Calculated properties

Calculations on a (130)-oriented Li5Pt2 surface (No. 65) with GGA-PBE (remark: perhaps lowered by a distortion) yield a surface energy γ of 0.59 J/m². With r²SCAN, we obtain for Sr2ClF3 (No. 164) a volume per atom of 17.5 Å³ per atom. Calculations on BC2N (R3m) with HSE06 yield a calculated E_g of 5.02 eV. When BC2N (phase not stated) is measured, the band gap is 2.0 eV. Calculations on CaZrO3 (R-3) with r²SCAN+rVV10 yield a volume per atom of 13.5 Å³ per atom. Measurements on CaZrO3 (Pm-3m) find a volume of 12.99 Å³/atom (diffraction). Calculations on Ni3Be (No. 221) with GGA-PBE yield a formation enthalpy of -0.16 eV/atom. Calculations on ReB2-type WB2 with r²SCAN yield a volume per atom of 9.6 Å³ per atom. In experiments on WB2 (P6/mmm), the volume is 8.03 Å³/atom (diffraction). With VASP (PBEsol with hybrid band edges), we obtain for AlN:Mg (N_Mg = 10^16 cm⁻³, T_growth = 1400 °C, anion share = 1) an acceptor level E_A of 1.22 eV. Calculations on PaC (No. 63) with r²SCAN+rVV10 yield a density of 12.77 g/cm³, an E_hull (compound itself excluded from the hull) of 324 meV atom⁻¹, an atomisation energy per atom of 7.54 eV/atom and a total DOS at the Fermi energy of 1.02 per eV per atom.